Computed values

Q: What does a hybrid's calculation of manganese's light (HSE06 ΔSCF on r²SCAN+U's structure, scaled to measurement) give for Zn3In2F8 (No. 12)?
A: The Mn²⁺ photoluminescence (PL) energy is 2.027 eV.

Q: What does DFT-PBEsol give for Ti3V2Si3 (No. 193)?
A: The incompressibility is 172 GPa.

Q: What does r²SCAN+rVV10 give for CsOsRe2Se4Cl3 (Cc)?
A: The calculated density is 6.27 g/cc, the energy above the lowest-energy combination of other phases is -6 meV/atom and the cohesion energy is 4.59 eV per atom.

Task: estimate the DFT-PBEsol result for Mg15Hf48GeN16 (No. 42).
Answer: shear modulus 74 GPa and tensile modulus 186 GPa